Computed values

As measured, unstrained CaSnO3 (orthorhombic perovskite, Pnma) has a band gap of 4.4 eV. CaSnO3 (Pm-3m, cubic) (keeping the CaTiO3 lattice) was studied in GW (G0W0@PBEsol), where its calculated band gap equals 5.7 eV.
Within r2SCAN, Ni2TeSe2O8 (C2/c, monoclinic) is found to have a largest spin moment on one atom of 1.690 μB.
Within r2SCAN, cubic MoC (Fm-3m, cubic) (P = 10 GPa) is found to have a density of states within about 0.2 eV of the Fermi level of 0.592 states/eV per atom, a mean Fermi velocity of 6.328 10⁵ m/s and an enthalpy relative to the NiAs type structure of 127.9 meV/atom.
BaSrCdAs2 (P3m1, trigonal) (keeping the BaSrZnAs2 lattice) was studied in HSE06+D3(BJ), where its calculated band gap equals 0.7 eV.
HgBe7Te8 (Pm) was studied in r2SCAN+D4, where its calculated smallest direct gap equals 1.597 eV.
Within SevenNet-l3i5 (machine-learned potential), Ti2TaN3 (Immm, orthorhombic) is found to have a volume of 10 Å³ per atom.
InAlP2 (P3m1, trigonal) was studied in PBEsol, where its elastic constant C13 equals 40.73 GPa, its elastic constant C33 equals 153.1 GPa, its elastic constant C44 equals 30.19 GPa, its Poisson's ratio (Hill average) equals 0.290, its Vickers hardness (empirical estimate) equals 5.582 GPa and its longitudinal speed of sound in a polycrystal equals 5.803 km/s.
ScHf5 (P-62m, hexagonal) (P = 1 GPa) was studied in PET-MAD-S 1.6 (machine-learned potential), where its volume equals 22 Å³ per atom.
Experimentally, CdTe (F-43m) has a band gap of 1.44 eV (298 K). Within HSE06@PBE, zinc-blende CdTe (F-43m, cubic) is found to have a calculated band gap of 1.4 eV.
Nb2WMoO8 (Pmmm, orthorhombic) was studied in PBE, where its volume equals 12 Å³ per atom.
Within LAK, Co2CuIn (P3m1, trigonal) is found to have a density of states within about 0.2 eV of the Fermi level of 0.834 states/eV per atom and a largest spin moment on one atom of 2.147 μB.
As measured, BN (zincblende, F-43m) has a density of 3.45 g/cm³ (298 K). Within rev-vdW-DF2, BN (Fm-3m) is found to have a density of 3.831 g/cm³, a mean distance to the nearest neighbour of 1.752 Å, a lattice constant a of 3.504 Å and a shortest distance from B to another atom of 1.752 Å.
Within LDA, monoclinic NiP2 (C2/c, monoclinic) (-0.8% equibiaxial strain in (100)) (remark: doubtful: the gap is so narrow that the bands may be inverted) is found to have a mean electron mass of 0.08 electron masses.
CuPt-type InGaAs2 was studied in MACE-MPA-0 (machine-learned potential), where its transverse speed of sound in a polycrystal equals 2.104 km/s and its elastic Debye temperature equals 234.1 K.
H2SeO4 (P212121, orthorhombic) was studied in rev-vdW-DF2, where its mean electron mass equals 0.64 electron masses.
Within r2SCAN, CdZnSe2 (P-4m2, tetragonal) (+3% equibiaxial strain in (001)) is found to have a volume of 26 Å³ per atom.
In experiments on Ba2ZnSb2 (Ibam), a = 7.192, b = 14.133, c = 6.96 Å (200 K, diffraction, on the paper's own axes). Within PBEsol, Ba2ZnSb2 (Ibam) is found to have a density of 5.598 g/cm³, a mean distance to the nearest neighbour of 2.983 Å, a lattice constant a of 7.134 Å, a lattice constant b of 14.05 Å, a lattice constant c of 6.910 Å and a mean distance from the Sb site to its 2 nearest neighbours of 2.756 Å.
As measured, CdZn4S5 (alloy, F-43m) has a band gap of 3.25 eV (film, 190 nm, optical absorption). Within PBEsol, CdZn4S5 (R3m, rhombohedral) (strained +3% in shear between [0001] and [1-100]) is found to have a calculated smallest direct gap of 1.521 eV.
Within GW (G0W0@PBE), Hf3TiO8 (Cmmm) is found to have a calculated smallest direct gap of 3.218 eV.
Sn2S3Se (P3m1, trigonal) was studied in rev-vdW-DF2, where its density equals 5.018 g/cm³, its mean distance to the nearest neighbour equals 2.686 Å, its lattice constant a equals 3.692 Å, its lattice constant c equals 11.57 Å and its mean distance from the Sn site to its 6 nearest neighbours equals 2.698 Å.
Ta2PdS6 (C2/m) was studied in rev-vdW-DF2, where its energy of formation equals -1.1 eV per atom.
As measured, Sb (R-3m) has a bulk modulus of 38.3 GPa (measurement temperature between 1 and 300 K). Within PBE+D4, Sb (Pm-3m, cubic) is found to have a bulk modulus of 60 GPa.
Within PBE, Pb2HfTiO6 (Pmm2, orthorhombic) (-2% uniaxial strain parallel to [010]) is found to have a calculated smallest direct gap of 2.279 eV.
InGa3N3Sb (P3m1, trigonal) ((0001) plane strained biaxially by -2.4%, remaining dimensions unchanged) was studied in rVV10, where its density of states within about 0.2 eV of the Fermi level equals 0.128 states/eV per atom, its energy relative to the unstrained cell equals 17.92 meV/atom and its mean in-plane stress, positive in tension equals -7.453 GPa.
PbSc2HfO6 (P4/mmm, tetragonal) was studied in PBE, where its energy of formation equals -2.5 eV per atom.
Within MACE-MPA-0 (machine-learned potential), Ru2NbCN2 (Pm, monoclinic) (remark: without LO-TO splitting) is found to have a top optical phonon of 523 cm⁻¹.
AlB3P4 (P-6m2, hexagonal) was studied in PBE+D3(BJ), where its volume equals 18 Å³ per atom.
Experiment gives unstrained ScN (rock-salt, Fm-3m) a smallest direct gap of 2.1 eV. ScN (P63mc, hexagonal) (keeping the InN lattice) was studied in HSE06, where its calculated smallest direct gap equals 4.170 eV.
AlCl3 (C2/m) (-2.4% biaxial strain in the (001) plane) was studied in PET-MAD-S 1.6+D3(BJ) (machine-learned potential), where its energy relative to the unstrained cell equals 9.046 meV/atom and its mean in-plane stress, positive in tension equals -2.882 GPa.
B4NP3 (Pmm2) was studied in GFN1-xTB (tight binding), where its bulk modulus equals 189 GPa.
Zr3Si3N8 (R3, rhombohedral) (-0.8% uniaxial strain parallel to [0001]) was studied in PBE, where its volume equals 12 Å³ per atom.
Within MACE-MPA-0 (machine-learned potential), TaNb4N5 (P-6m2) is found to have a lowest optical phonon at the zone centre (negative if imaginary) of 82.15 cm⁻¹.